{"formula": "Cs₂TlH₃F₆", "sg": "C2/m, no. 12", "xc": "rev-vdW-DF2", "remark": "doubtful", "hole effective mass (harmonic mean over directions) [m_0]": 4.343}
{"formula": "Mo₂Al (10-11)", "sg": "P-3m1, no. 164", "case": "8.8-Å-thick slab", "xc": "EAM (force field)", "E_surf [J/m^2]": 2.24}
{"formula": "Mg₂CoCu₃O₆", "sg": "Pm, no. 6", "xc": "hybrid DFT (HSE06)", "remark": "doubtful", "calculated band gap Eg [eV]": 0.56}
{"formula": "InAlNSb", "sg": "P3m1, no. 156", "xc": "DFT (r2SCAN)", "mean density of states in a window of roughly ±0.2 eV centred on EF [states/eV per atom]": 0.190}
{"formula": "BaZnO₂", "sg": "Pna2₁, no. 33", "experiment": "BaZnO2 (P3121): volume 16.84 Å³/atom (diffraction)", "xc": "r²SCAN+D3(BJ)", "V/N [Å^3/atom]": 16.8}
{"formula": "GeSb₂Te₄", "sg": "R3m, no. 160", "case": "iron dopant on a germanium site, 1 out of 4", "xc": "hybrid DFT (HSE06)", "calculated widest DOS gap near the Fermi level EF [eV]": 0.300, "calculated energy of the lowest unoccupied state relative to the highest occupied state [eV]": 0.300}
{"formula": "W₅RuIr₄ (110)", "sg": "P4/mmm, no. 123", "case": "7.8-Å-thick slab", "xc": "PET-OMat-S (machine-learned potential)", "E_surf [J/m^2]": 3.23}
{"formula": "ScSe", "sg": "P63/mmc", "case": "(11-20) surface, 3.7 Å film", "xc": "DFT (LDA)", "work function [eV]": 4.02}
{"formula": "Sc3Ru2IrAl3", "sg": "P-62m", "case": "neutral Sc vacancy, 27-atom cell", "xc": "SOGGA", "mean density of states in a window of roughly ±0.4 eV centred on EF [states/eV per atom]": 0.591}
{"formula": "Bi₂STeI₂", "case": "neutral vacant bismuth site (next to 3 I, 2 S and 1 Te) in a sheet, calculated in a cell of 36 atoms", "xc": "r²SCAN+D4", "remark": "doubtful", "electron affinity [eV]": 5.10}
{"formula": "Fe₂CoPd", "sg": "P4/mmm, no. 123", "xc": "DFT (r2SCAN)", "mean density of states in a window of roughly ±0.4 eV centred on EF [states/eV per atom]": 0.564, "degree of spin polarisation around EF [%]": -58.16, "max. atomic spin moment ms [Bohr magnetons]": 3.221}
{"formula": "RhNiP (10-10)", "sg": "P-62m, no. 189", "case": "10.2-Å-thick slab", "xc": "DFT-PBEsol", "work function [eV]": 5.02}